First-principles data

PBE+U gives Ag$_{4}$V$_{2}$O$_{7}$ (Pbca) (remark: it relaxed far from the starting structure) a lattice constant a of 11.535 Å, a lattice constant b of 15.094 Å and a lattice constant c of 18.958 Å.
PBE+D3 predicts that ilmenite-type MnTiO$_{3}$ (remark: D3 may have made this false; without LO-TO splitting) has a highest zone-center phonon frequency of 632 cm-1. Measurements on MnTiO3 (R-3) find a highest zone-centre phonon of 684 cm⁻¹ (ilmenite, ceramic, 300 K, Raman spectroscopy).
GGA-PBEsol predicts that Bi$_{3}$(TeO$_{6}$)(BO$_{3}$) (P6$_{3}$) has a formation energy of -1.5 eV/atom.
rVV10 predicts that SrBi$_{2}$O$_{6}$ (P$\bar{3}$1m) has a lattice constant a of 5.690 Å and a lattice constant c of 5.310 Å. When SrBi2O6 (P-31m) is measured, a = 5.541, c = 5.34 Å (diffraction).
G0W0 and the Bethe-Salpeter equation, for the lowest exciton, which may be dark or indirect gives KIn(TeO$_{3}$)$_{2}$ (Pnma) (on the r2SCAN structure) a calculated optical gap of 4.31 eV.
rev-vdW-DF2 predicts that wulfenite (PbMoO4) (I41/a) has a lattice constant a of 5.464 Å and a lattice constant c of 12.127 Å. In experiments on it, a = 5.435, c = 12.11 Å (wulfenite).
r²SCAN+D4 predicts that B1 YSb has a bulk modulus of 65 GPa. Experimentally, it has a bulk modulus of 58 GPa.
vdW-DF3-opt2 predicts that Na$_{2}$Ti$_{3}$O$_{7}$ (P2$_{1}$/m) has a formation energy of -3.0 eV/atom. Experiment gives it a formation enthalpy of -3482 kJ/mol (298 K, Kubaschewski's thermochemical tables).
HSE predicts that Ba$_{3}$NiTa$_{2}$O$_{9}$ (P$\bar{3}$m1) (on the r2SCAN+U structure) (remark: on the structure from r²SCAN+U) has an electronic permittivity of 4.34.
rev-vdW-DF2 predicts that Nb$_{4}$AlC$_{3}$ (P6$_{3}$/mmc) has a volume of 13 Å³/atom.
r²SCANh gives xenotime YPO$_{4}$ (I4$_{1}$/amd) (remark: the highest polar mode's) a TO phonon at Γ of 1074 cm⁻¹.
optB88-vdW predicts that CsSc(SeO3)2 (Pnma) has a volume of 17 Å³/atom. Measurements on it find a volume of 17.12 Å³/atom (298 K, diffraction).